Simulation summary

According to rSCAN, Zn2Ga in P-3m1 has an energy of formation of 0.06 eV per atom.

At the DFT (r2SCAN) level, InGa5NPBi4 in Pmm2 (in the InGa5NPSb4 lattice) shows a calculated band gap of 0.00 eV.

At the rev-vdW-DF2 level, ordered GaSe0.5S0.5 in R3m ((0001) plane strained biaxially by +2%, remaining dimensions unchanged) shows an energy relative to the unstrained cell of 6.314 meV/atom and a mean in-plane stress, positive in tension of 2.264 GPa.

At the DFT (r2SCAN) level, C49 HfSi2 in Cmcm (at 4 GPa) shows a lattice constant a of 3.628 Å, a lattice constant b of 14.37 Å, a lattice constant c of 3.619 Å, a density of 8.260 g/cm³, a mean distance to the nearest neighbour of 2.536 Å and a shortest distance from Hf to its first shell of neighbours of 2.666 Å. Measurements on HfSi2 (Cmcm) find a = 3.677, b = 14.55, c = 3.649 Å (X-ray diffraction, on the paper's own axes). Measurements on HfSi2 (Cmcm) at ambient pressure find a density of 8 g/cm³.

At the HSEsol level, TaN in P-62m shows a volume of 11.1 Å³ per atom. When it is measured, the volume is 11.34 Å³/atom (diffraction).

According to DFT (PBEsol), Sc2TiNbGe2 in P-4m2 has an elastic constant C33 of 235.6 GPa, an elastic constant C44 of 65.35 GPa, a Drude plasma energy (mean over directions) of 2.862 eV, a Drude plasma energy (in the basal plane) of 3.094 eV, a Drude plasma energy (along c) of 2.331 eV and a resistivity times mean free path, ρλ (mean over directions) of 15.74 10⁻¹⁶ Ω m².

According to DFT (r2SCAN), Na2InBiI6 in R3 has a volume of 42.0 Å³ per atom.

At the DFT (PBEsol) level, CdSnSSe in P-6m2 shows a bulk modulus of 65 GPa.

At the hybrid DFT (HSE06) level, MnS in I-4m2 shows a largest spin moment on one atom of 4.443 μB. Measurements on MnS (α, Fm-3m) find an ordered moment of 5 μB (for Mn, 4.2 K).

At the r2SCAN+D3(BJ) level, orthorhombic SiSe2 (under an applied pressure of 0.5 GPa) (remark: doubtful: two programs disagree under rev-vdW-DF2) shows a lattice constant b of 9.494 Å. Measurements on SiSe2 (Ibam) find b = 9.68 Å (quoted from Pearson's Handbook, on the paper's own axes).

At the hybrid DFT (HSE06) level, SrSiAsP in I212121 shows an energy of formation of -0.73 eV per atom.

At the PET-MAD-S 1.6+D3(BJ) (machine-learned potential) level, CsPbSe3 in P-1 shows a volume of 37.0 Å³ per atom.

According to DFT (r2SCAN), ordered KSe0.5S0.5 in P63mc ((0001) in-plane biaxial strain of +1.5%) has a lowest optical phonon at the zone centre (negative if imaginary) of 44.27 cm⁻¹, a mean electronic relative permittivity of 3.361 and a long-wavelength refractive index (mean over directions) of 1.833.

At the optPBE-vdW level, Ca2YAuO6 in Fm-3m (remark: doubtful) shows a hole mass (harmonic mean over directions) of 2.181 m_e.

According to DFT (r2SCAN), Ca2LaBiO6 in C2/m has a lowest optical phonon at the zone centre (negative if imaginary) of -30.53 cm⁻¹, a mean electronic relative permittivity of 4.188 and a long-wavelength refractive index (mean over directions) of 2.046.

According to DFT (r2SCAN), Sr2AlO4 in I4/mmm (remark: doubtful: the average over energy may be far from the value at the Fermi level itself, and can even change the other way) has a density of states within about 0.2 eV of the Fermi level of 1.030 states/eV per atom.